First-principles data

compound, symmetry, system, theory, remark, result, experiment
rock-salt cesium bromide, -, "neutral vacant Br site (Va_Br), 32-atom cell", PBEsol, -, computed maximum bandgap in the neighbourhood of the Fermi energy 3.711 eV; computed HOMO-LUMO gap 0.000 eV, "undoped CsBr (CsCl type, Pm-3m): band gap = 7.3 eV (mostly low-temperature values)"
C15 CaPt2, Fd-3m, -, r2SCAN, -, a 7.660 Å, a = 7.625 Å (MgCu2 type)
AlGa2N3, Cmc2_1, "O dopant on a N site (O_N) (next to 2 Al and 2 Ga), 5.56% O", PBEsol, -, a 9.509 Å; unit cell dimension b 5.482 Å; unit-cell edge length c 5.151 Å; mean distance between the dopant and its 4 nearest neighbours 1.993 Å; atomic volume change ΔΩ/Ω0 1.179 %, -
ordered Ga0.2Al0.8P, Imm2, -, r2SCAN, -, formation energy -0.70 eV per atom, -
B2NP, P3m1, "neutral N-on-P antisite (N_P), 36-atom cell, from the pure elements", PBEsol, -, formation enthalpy -1.89 eV, -
Zr2Pt3S2Se8, P-3m1, "Cl dopant on a S site (Cl_S), 1 in 6", PBE+D3(BJ), -, electronic DOS in a window of about ±0.4 eV centered on the Fermi energy 0.211 states/eV per atom, -
ordered PbS0.5Se0.5(110) surface, P4/mmm, 9.0 Å film, TPSS, -, ionization energy 4.27 eV, -
orthorhombic palladium diselenide(100) surface, -, 9.5 Å film, r2SCAN, -, computed bandgap energy 0.00 eV, "bulk PdSe2 (distorted pyrite-type orthorhombic, Pbca): band gap = 0.4 eV"
AlB2-type tantalum diboride, P6/mmm, "neutral H interstitial defect (H_i), 24-atom cell, Ta-rich", r2SCAN, -, formation enthalpy 2.74 eV, -
ordered In0.5Ga0.25Al0.25As0.25P0.75, Cm, -, r2SCAN, doubtful: it includes the strain energy of another functional's geometry, ΔH_mix relative to In2GaAlAs4 (Cm) and In2GaAlP4 (Cm) 1.354 meV atom⁻¹, -
Au3Ag3In2, P2, "neutral vacant Ag site (Va_Ag) (site 1 of 3), 32-atom cell", r2SCAN, -, electronic DOS in a window of about ±0.4 eV centered on the Fermi energy 0.278 states/eV per atom, -
Hf2ZrS3Se3, P3m1, "neutral Hf-on-Zr antisite (Hf_Zr), 36-atom cell, from the pure elements", PET-MAD-S 1.6+D3(BJ) (machine-learned potential), -, formation enthalpy 0.01 eV, -
chalcopyrite magnesium germanium arsenide(110) surface, -, 6.3 Å film, HSE06, -, CBM depth below vacuum 4.55 eV, -
tungstenite (tungsten disulfide), P6_3/mmc, "2D sheet, 5 layers", rev-vdW-DF2, -, ionization energy 5.36 eV, "WS2 (R3m): ionisation energy = 5.74 eV (film, 1 layer)"
C54 titanium disilicide(100) surface, -, 4.8 Å film, PBE, doubtful: it includes the strain energy of another functional's geometry, surface energy per unit area 1.96 J m-2, -
Ga4AlN3P2, R3m, -, MACE-MPA-0 (machine-learned potential), -, lowest ω_opt(Γ) (< 0 if imaginary) 65.00 cm-1, -
trigonal barium disilicide(11-20) surface, -, 6.1 Å film, RPBE+D3, -, work function Φ 3.10 eV, -
ordered In0.5Ga0.5N, P3m1, "C dopant on a N site (C_N) (next to 4 Ga), under +2.4% of biaxial strain in the (0001) plane (on the ordered crystal's own axes), 6.25% C", PBEsol, -, a 3.435 Å; unit-cell edge length c 10.89 Å; mean distance between the dopant and its 4 nearest neighbours 2.024 Å; atomic volume change ΔΩ/Ω0 0.429 %, -
NiTi2, Fm-3m, -, AM05, -, electronic DOS in a window of about ±0.2 eV centered on the Fermi energy 1.873 states/eV per atom; avg. Fermi velocity vF 2.095 10⁵ m/s, -
ordered In0.8Ga0.2P0.4Sb0.6, Cm, "neutral vacant P site (Va_P) (next to 4 In), 30-atom cell", PBE, -, computed HOMO-LUMO gap 0.000 eV, -
Ag2Al5, R-3m, -, r2SCAN, -, computed bandgap energy 0.00 eV, -
Pb4CdTe5(110) surface, I4/m, 21.2 Å film, PET-OMAD-S (machine-learned potential), -, surface energy per unit area 0.30 J m-2, -
Li4TiO4 (lithium orthotitanate), Cmcm, "Sc dopant on a Ti site (Sc_Ti), 1 in 4", PBE, -, a 8.066 Å; unit cell dimension b 7.453 Å; unit-cell edge length c 6.202 Å; mean distance between the dopant and its 4 nearest neighbours 1.986 Å; atomic volume change ΔΩ/Ω0 1.812 %, -
PtCuAl4, R-3m, "Si substituting for Al (10-fold site), 1 in 16", PBEsol, -, electronic DOS in a window of about ±0.4 eV centered on the Fermi energy 0.333 states/eV per atom, -